{"formula": "MnRh2WO8", "sg": "Cmmm, No. 65", "xc": "PBEsol", "density of states within about 0.4 eV of the Fermi level [states/eV per atom]": 0.447, "spin polarisation near the Fermi level [%]": 16.14, "largest spin moment on one atom [μB]": 2.274}
{"formula": "AlMo8", "sg": "I4/mmm, No. 139", "xc": "HSE06", "formation energy [eV/atom]": -0.04}
{"formula": "PbGe7SeTe7", "sg": "Cm, No. 8", "case": "-3% uniaxial strain parallel to [100]", "xc": "r²SCAN", "remark": "doubtful: the cell's symmetry or starting geometry may have kept it from a lower structure", "volume [Å³/atom]": 29.0}
{"formula": "TaMoN", "sg": "P4/nmm, No. 129", "xc": "LDA", "density of states within about 0.2 eV of the Fermi level [states/eV per atom]": 0.269}
{"formula": "tetragonal WB", "case": "(110) biaxial strain, ε = +1%", "xc": "r²SCAN", "volume [Å³/atom]": 10.5, "experiment": "unstrained WB (I41/amd): volume = 10.27 Å³/atom (diffraction)"}
{"formula": "Nb4W2Si3Ge", "sg": "Immm, No. 71", "xc": "r²SCAN", "formation energy [eV/atom]": -0.46}
{"formula": "TiSiO4", "sg": "Cmmm, No. 65", "xc": "PBE0", "calculated band gap [eV]": 3.34}
{"formula": "HfPd5Al4", "sg": "P4/mmm, No. 123", "xc": "HSE06", "calculated band gap [eV]": 0.00}
{"formula": "Sr3GeH2", "sg": "Cmcm, No. 63", "xc": "PET-OMat-S (machine-learned potential)", "shear modulus (Hill average) [GPa]": 18.68, "Young's modulus (Hill average) [GPa]": 45.79, "Poisson's ratio (Hill average)": 0.226, "longitudinal speed of sound in a polycrystal [km/s]": 3.819, "transverse speed of sound in a polycrystal [km/s]": 2.273, "elastic Debye temperature [K]": 253.4}
{"formula": "YInPt2O7", "sg": "Imma, No. 74", "xc": "PBEsol", "lowest optical phonon at the zone centre (negative if imaginary) [cm⁻¹]": 86.93}
{"formula": "MgScAlHfO6", "sg": "R3, No. 146", "xc": "r2SCAN+rVV10", "hole mass (harmonic mean over directions) [m_e]": 1.531}
{"formula": "RbMnVF6", "sg": "P312, No. 149", "xc": "MACE-MPA-0 (machine-learned potential)", "volume [Å³/atom]": 18.8}
{"formula": "K2BaIrO5", "sg": "Immm, No. 71", "case": "pressurized to 2 GPa", "xc": "r²SCAN", "volume [Å³/atom]": 15.5}
{"formula": "MnFeCo4Ga2", "sg": "R3m, No. 160", "case": "(11-20) biaxial strain, ε = +3.6%", "xc": "PBEsol", "density of states within about 0.4 eV of the Fermi level [states/eV per atom]": 0.649, "spin polarisation near the Fermi level [%]": 18.89, "largest spin moment on one atom [μB]": 2.872, "energy relative to the unstrained cell [meV/atom]": 33.04, "mean in-plane stress, positive in tension [GPa]": 12.05}
{"formula": "Mg2ZnO3", "sg": "I4/mmm, No. 139", "xc": "PBEsol", "static dielectric constant": 13.7}
{"formula": "HfZrMo4O16", "sg": "C2/m, No. 12", "case": "+3% uniaxial strain parallel to [100]", "xc": "PBEsol", "remark": "doubtful", "mean electron effective mass [m_e]": 0.93}